Simulation summary

| Compound | Space group | measured | Method | Remark | Result |
|---|---|---|---|---|---|
| beta-RuP₄ | - | band gap 0.64 eV (h, triclinic, powder, 400 to 550 K, thermal gap, twice the resistivity activation energy, resistivity vs temperature) | rVV10 | - | calculated bandgap energy 1.06 eV |
| orthorhombic Ag₂GeS₃ | Cmc2₁, No. 36 | band gap 1.98 eV (optical absorption edge) | HSE06 hybrid DFT | - | calculated bandgap energy 1.70 eV |
| Na2CdGe2Se6 | Cc | - | BLYP | it relaxed far from the starting structure | lattice parameter along the a axis 8.151 Å; b-axis length 13.786 Å; unit-cell edge length c 12.979 Å; β 101.50 deg |
| monoclinic PbSiO₃ | P2/c, No. 13 | formation enthalpy -1146 kJ/mol (monoclinic) | r2SCAN meta-GGA | - | ΔEf -2.37 eV/atom |